DFT results

CdSr₂As₂ [Cmc2₁] by HSE -> volume 29.1 Å³/atom; vs experimental value: volume = 28.52 Å³/atom (150 K, diffraction)